First-principles data

## tetragonal intermetallic Zr2NbRh(110) in P4/mmm, slab thickness = 11.6 Å
r2SCAN+SOC results
density of electronic states g(E) within roughly 0.2 eV on either side of the Fermi level: 1.115 states/eV per atom

## Pb2SeTe in Pmn21, (100) surface, 9.1 Å film
DFT (PBEsol) results
theoretical energy band gap: 0.75 eV
measured: bulk PbSe0.5Te0.5 (alloy, Fm-3m): band gap = 0.3 eV (300 K, optical gap)

## hexagonal intermetallic Sr2Pt3Zn6(10-10) in P-62m, slab thickness = 20.0 Å
DFT (PBEsol) results
density of electronic states g(E) within roughly 0.2 eV on either side of the Fermi level: 0.374 states/eV per atom

## rhombohedral manganese copper selenide (Mn3Cu3Se8) in R-3m, neutral Cu monovacancy (4-fold site), 28-atom supercell, referenced to the pure elements
r2SCAN+rVV10 results
remark: doubtful: it includes the strain energy of another functional's geometry
E_form: 0.79 eV